Computed values

| Crystal | Symmetry | Case | measured | Functional | Remark | net magnetic moment μ [Bohr magnetons per atom] |
|---|---|---|---|---|---|---|
| Mn2Ge2STe3 | R3m | - | - | optB88-vdW | not the ground state | 1.23 |
| Mn₂GeS₄ | I-42m | - | - | TASK | - | 0.00 |
| Mn₂RhB₂ | Cmmm | +1.5% shear strain between [010] and [001] | - | r2SCAN meta-GGA | - | 1.33 |
| MoRuIrO₆ | P3m1 | +1% biaxial strain in the (0001) plane | - | r2SCAN meta-GGA | - | 0.21 |
| Ba₂IrNiO₆ | I4/mmm | on the lattice of Sr2IrNiO6 | - | HSE06 hybrid DFT | - | 0.50 |
| WV₃S₈ | P-6m2 | on the lattice of WMo3S8 | - | HLE17 | - | 0.25 |
| TiFe₄Pd | F-43m | - | - | r2SCAN meta-GGA | doubtful | 1.56 |
| Co₄Ga₃Ge | P4/mmm | - | - | r2SCAN meta-GGA | - | 0.30 |
| CrTiCN | R3m | at 7.5 GPa | - | DFT (PBEsol) | - | 0.21 |
| MnAuGa | P6₃/mmc | - | - | vdW-DF | - | 1.18 |
| MnCoSe2 | P-4m2 | - | - | r2SCAN+rVV10 | doubtful: it relaxed to a cell whose proportions differ from the given one's by over 8% | 1.83 |
| Ag2RhCu | P4mm | - | - | DFT-LDA | - | 0.00 |
| CrAu₃ | Pm-3m | - | - | WC | - | 1.13 |
| GdSH | P6₃/mmc | - | - | LDA+U+SOC | - | 2.32 |
| Fe₄Al₃Ge | P4/mmm | - | - | WC | - | 0.20 |
| TlMnF₆ | R-3 | on the lattice of TlCoF6 | - | HSE06 hybrid DFT | doubtful: the result may owe much to the strain of another method's geometry | 0.25 |
| MnCuAl2 | P4/mmm | - | - | DFT (PBEsol) | - | 0.51 |
| Pt3Ni2Cu | P4/mmm | - | - | PBEsol+SOC | - | 0.30 |
| Mg₄CoNiO₆ | C2/m | - | - | HSE06 hybrid DFT | - | 0.42 |
| BaCoNiSb₂ | I-4m2 | - | - | LAK | - | 0.40 |
| full-Heusler TiCo₂Ge | - | on the lattice of TiCo2Si | unstrained TiCo2Ge (L2_1, Fm-3m): saturation moment per atom 0.485 μB | MS1 | - | 0.50 |
| BaRhAsO₆ | P312 | - | - | PBEsol+SOC | - | 0.22 |
| GdNi2 | Fd-3m | - | saturation moment per atom 2.206 μB (polycrystal, 5 K, magnetisation isotherm) | MS-B86bl | - | 0.00 |
| FeRh2In | P4/mmm | at 9 GPa | - | TASK | - | 1.15 |
| MnVCo₆Ga₄ | C2/m | - | - | optB86b-vdW | - | 0.52 |
| PtNO₂F₆ | Cmmm | at 1.5 GPa | - | HSE06+D3(BJ) | - | 0.10 |
| ZrVP | P-62m | - | - | rMS-RPBEl | - | 0.44 |
| MnP₂ | P6/mmm | - | - | r2SCAN+rVV10 | not the ground state | 0.00 |
| Co₃PtN | Pm-3m | -1% biaxial strain in the (001) plane | - | vdW-DF-cx | - | 0.99 |
| NbCo2Cu | P4/mmm | on the lattice of NbRh2Cu | - | PBEsol+SOC | - | 0.00 |
| Cu2Sb-type MnAlGe | P4/nmm | at 10 GPa | MnAlGe (Cu2Sb type, P4/nmm) at ambient pressure: saturation moment per atom 0.567 μB (spontaneous moment) | r2SCAN+rVV10 | - | 0.73 |
| HfFe2Pd9 | P-3m1 | - | - | r2SCAN meta-GGA | not the ground state | 0.74 |